Computed values

DSH run on Cu₂BiLaO₄ (P3̄m1) finished: calculated smallest direct gap = 3.991 eV
HSE06 run on B₃Al₅Sb₇As (R3m) finished: calculated smallest direct gap = 0.342 eV
PBEsol run on Mo2CrPtN (P4/mmm) finished: volume = 12.6 Å³/atom
PBEsol+D3(BJ) run on Tl₂NaKCl₈ (I4̄), -2% uniaxial strain along [100] (remark: doubtful) finished: hole mass (harmonic mean over directions) = 2.111 m_e
PBEsol run on KAlBiH (P3m1) finished: formation energy = -0.26 eV/atom
r2SCAN run on RbCd4P2Sb (R-3m), on the lattice of RbCd4P2As finished: mean distance to the nearest neighbour = 2.714 Å, mean distance from the Sb site to its 6 nearest neighbours = 2.881 Å
sX-LDA run on Cd₆Zn₄SeSTe₈ (P1), +1% biaxial strain in the (001) plane, other dimensions held finished: calculated band gap = 1.26 eV
PBEsol run on Ga₂Nb₅TiC₂ (Amm2) (remark: without LO-TO splitting) finished: highest zone-center phonon frequency = 660 cm-1
MACE-MPA-0+D3(BJ) (machine-learned potential) run on Zr₂SOH₂Br₂ (Pm) (remark: without LO-TO splitting) finished: highest zone-center phonon frequency = 1335 cm-1
LDA run on Cs3Cl2Br (P-6m2) finished: mean electron effective mass = 0.39 m_e
PBEsol+SOC run on NiC2N2SeS (Cm), spins up-up-down finished: net magnetic moment = 0.10 μB/atom
MACE-MPA-0 (machine-learned potential) run on PdFe (Pm3̄m) (remark: not the ground state) finished: volume = 14.4 Å³/atom
GLLB-SC run on scheelite-type PbWO4 (I41/a), -0.5% uniaxial strain along [001] finished: calculated band gap = 5.14 eV; vs observed: unstrained PbWO4 (scheelite, I41/a): band gap 3.9 eV
DSH run on C7H3F2N (P21/m), at 2 GPa finished: calculated smallest direct gap = 5.987 eV
rVV10 run on C₂₀H₂₀AsF₆O₄S₁₂ (P1̄), at 1 GPa finished: lowest optical phonon at the zone centre (negative if imaginary) = 40.03 cm⁻¹
HSE06 run on Hf3Mn3Ru4Ir2 (P4/mmm) finished: formation energy = -0.65 eV/atom
r2SCAN run on Mn₅Li₇O₁₂ (P2/m) (remark: doubtful: the run may have ended in a false, metastable or unconverged electronic or spin state) finished: density of states within about 0.4 eV of the Fermi level = 0.515 states/eV per atom, spin polarisation near the Fermi level = 30.75 %, largest spin moment on one atom = 3.680 μB
r2SCAN run on W₃Ta (Immm), +1.5% biaxial strain in the (100) plane finished: volume = 16.7 Å³/atom
r2SCAN+D3(BJ) run on C₆H₁₂ (P2₁/c), at 1 GPa finished: volume = 6.8 Å³/atom; vs observed: C6H12 (P21/c) at ambient pressure: volume 8.02 Å³/atom (110 K, diffraction)
PBEsol run on Zn₄Cd₂STe₂Se₃ (Cm), -3% biaxial strain in the (001) plane finished: mean in-plane stress, positive in tension = -3.404 GPa
HSE06 run on Pb₃P₂O₈ (C2/m) finished: calculated smallest direct gap = 4.833 eV
MACE-MPA-0+D3(BJ) (machine-learned potential) run on C4H5NO4Se (P-1), +0.8% uniaxial strain along [010] finished: volume = 11.3 Å³/atom
HSE06 run on CoCr (P4/mmm) finished: volume = 10.3 Å³/atom
WC run on ZnInCaSi₂ (I4̄m2) finished: density of states within about 0.2 eV of the Fermi level = 0.326 states/eV per atom